Simulation summary

| Crystal | Space group | Case | Functional | Remark | Result | lab value |
|---|---|---|---|---|---|---|
| Ge4Sn4S2Te5Se | P2/m | +3% biaxial strain in the (001) plane | r2SCAN | doubtful | c-axis lattice parameter 13.74 Å; average nearest-neighbor distance 2.956 Å; minimum first-shell distance around S 2.804 Å; longest S–neighbour distance in the first coordination sphere 2.879 Å; strain perpendicular to the (001) plane -2.659 % | - |
| ZnIn4P4Te | R3m | - | r2SCAN | - | hole effective mass mh* harmonically averaged over directions 0.202 m₀ | - |
| Cs2KHfOF5 | I4mm | - | PBEsol | - | bulk modulus 35 GPa | - |
| Au2ScInS4 | P222_1 | - | CAM-B3LYP | - | calculated minimum direct energy gap 4.849 eV | - |
| ordered BaAgBiSe1.5S1.5 | Pm | - | HSE06 | - | calculated VBM–CBM gap 1.73 eV | - |
| AlVO3 | C2/m | parallel spins | PBEsol | - | magnetic moment per atom 0.40 Bohr magnetons per atom | - |
| NaLiZnTe2 | P3m1 | under biaxial strain of -1.5% in the (0001) plane | ωB97X | - | calculated VBM–CBM gap 6.04 eV | - |
| Ca4ZnCu5Sn2 | Amm2 | - | r2SCAN+D3(BJ) | - | electronic DOS in a window of about ±0.4 eV centered on the Fermi energy 0.416 states/eV per atom | - |
| LaSeF | P6_3/mmc | under biaxial strain of +2% in the (0001) plane | HSE06@PBE | - | calculated VBM–CBM gap 2.72 eV | unstrained LaSeF (P63/mmc): band gap 2.81 eV (powder, diffuse reflectance) |
| ordered Hf2.5Zr0.5O | C2 | - | r2SCAN | - | volume 17.2 Å^3/atom | - |
| C20H20F6O4PS12 | P-1 | -0.75% uniaxial strain along [010] | r2SCAN+D3(BJ) | - | longest H–neighbour distance in the first coordination sphere 1.096 Å | - |
| Fe2Se3 | R-3 | moments aligned ferromagnetically | OFR2 | - | electronic DOS in a window of about ±0.4 eV centered on the Fermi energy 0.984 states/eV per atom; electron spin polarization in an energy window around EF -28.44 %; largest local spin magnetic moment μ_spin 1.718 Bohr magnetons | - |
| YZr2Al4 | I4/mmm | - | SOGGA | - | electronic DOS in a window of about ±0.2 eV centered on the Fermi energy 1.002 states/eV per atom | - |
| Sc4CoPd2Zn | R-3m | - | HSE06 | - | formation energy from the elements -0.63 eV/atom | - |
| Yb2AgAuIn4 | Amm2 | under uniaxial strain of -3% in the [010] direction | LDA | doubtful | electronic DOS in a window of about ±0.2 eV centered on the Fermi energy 0.339 states/eV per atom | - |
| CoPd7 | Fm-3m | lattice parameters set to CoFe7 values | TM | - | electronic DOS in a window of about ±0.2 eV centered on the Fermi energy 1.120 states/eV per atom; electron spin polarization in an energy window around EF -31.46 %; largest local spin magnetic moment μ_spin 2.038 Bohr magnetons | - |
| Ba2PtFeZn6 | Fm-3m | pressurized to 4 GPa | r2SCAN | - | volume 21.1 Å^3/atom | - |
| Lu2ScAlO6 | C2/m | - | vdW-DF2 | - | volume 11.9 Å^3/atom | - |
| Ba3MnO4 | R-3c | - | PET-OMat-S (machine-learned potential) | without LO-TO splitting | ω_max(Γ) 502 cm-1 | - |
| Gd6CoTe2 | P-62m | under uniaxial strain of -2% in the [0001] direction | PBEsol | - | average strain perpendicular to the loading direction 0.533 % | - |
| AgZnNbO4 | I-4 | - | r2SCAN | - | electron effective mass 0.61 m₀ | - |
| Zr2Ti2CrN5 | Cm | parallel spins | WC | - | magnetic moment per atom 0.21 Bohr magnetons per atom | - |
| Sc4PSeS2 | Imma | Imma order with 62% unlike pairs | BLYP | - | electronic DOS in a window of about ±0.4 eV centered on the Fermi energy 0.500 states/eV per atom | - |
| C6H9N3Te2 | P2_1 | - | rVV10 | - | formation energy from the elements 0.02 eV/atom | - |
| Co3Cu4 | R3m | - | PET-OMat-S (machine-learned potential) | - | formation energy from the elements 0.08 eV/atom | - |
| EuHCl | P4/nmm | under uniaxial strain of +1% in the [110] direction | WC | - | largest local spin magnetic moment μ_spin 6.828 Bohr magnetons | - |
| MgFeF6 | R-3 | - | PBEsol | - | volume 12.5 Å^3/atom | - |
| Ag2IrCl6 | R-3 | - | LDA | without LO-TO splitting | ω_max(Γ) 339 cm-1 | - |
| Mn8Ge | I4/mmm | - | MS-PBEl | - | calculated VBM–CBM gap 0.00 eV | - |
| SrCu4Sn | F-43m | - | PET-OMAD-S (machine-learned potential) | - | bulk modulus 87 GPa | - |
| B2 MnPd | - | under biaxial strain of +2.4% in the (001) plane | HSE06 | not the ground state | calculated VBM–CBM gap 0.00 eV | unstrained MnPd (P4/mmm): band gap 0 eV (metallic, no gap) |
| Ta11Cr | Cmmm | - | PBEsol | - | electronic DOS in a window of about ±0.4 eV centered on the Fermi energy 1.244 states/eV per atom | - |